Simulation summary

compound, symmetry, case, expt., functional, remark, result
Mg7BiTe8, No. 8, close pair, -, WC, doubtful: it includes the strain energy of another functional's geometry, binding energy Eb of the defect pair (negative for attraction) -1.515 eV
Sr2Pd2Bi3, -, "(100) thin film, about 11 Å thick (on the ordered crystal's own axes), with As for the outermost Bi", -, DFT (PBEsol), -, electron work function 3.05 eV
Pb3SSeTe, No. 12, "(100) surface, 13.0 Å film", -, optB86b-vdW, -, E_vac − E_CBM 3.92 eV
Sn2TiO4, P42/mbc, "As substituting for Ti, 1 in 4", "undoped Sn2TiO4 (P42/mbc): band gap = 1.5 eV (powder, surface photovoltage spectroscopy)", DD-r2SCANH, "doubtful: the k-mesh, or the interpolation on it, may be too coarse", calculated largest spacing between adjacent energy levels near the Fermi level 0.774 eV; cell spin magnetic moment 0.000 μ_B; largest atomic spin magnetic moment 0.000 μ_B